Compound, Symmetry, System, Functional, Computed energy band gap [eV], measured
ordered In₀.₆Ga₀.₄P, Imm2, -, WC, 0.77, -
KNi₂Se₂, I4/mmm, -, r2SCAN, 0.00, "band gap 0 eV (metallic, no gap)"
AgSi₂As₃, Cc, -, HSE06, 0.51, -
ZrSnTe₄, Imma, -, PBEsol, 0.00, -
FePt₅Zn₄ (110) surface, P4/mmm, 6.0 Å thick, PBEsol, 0.00, -
beta-sodium azide, -, -, HSE03, 5.24, -
YNiGe₃ (100) surface, Cmmm, 8.1 Å thick, HISS, 0.00, "bulk YNiGe3 (Cmmm): band gap 0 eV (a metal, no gap)"
RhCu₂Al₃ (110) surface, P4/mmm, 10.7 Å thick, HSE06, 0.00, -
SrAg₂Te₂ (110) surface, C2/c, 9.7 Å thick, PBEsol, 0.97, -
ordered CdS₀.₂Se₀.₈ (100) surface, I-4, 14.3 Å thick, HISS, 1.77, -
PbSnSe₂ (101) surface, P4/nmm, 8.0 Å thick, r2SCAN, 1.04, -
ordered In₀.₅Ga₀.₅P (010) surface, Pmc2₁, 13.9 Å thick, HSE06, 1.81, bulk In0.5Ga0.5P (phase not stated): band gap 1.86 eV (lattice-matched to GaAs; varies with ordering)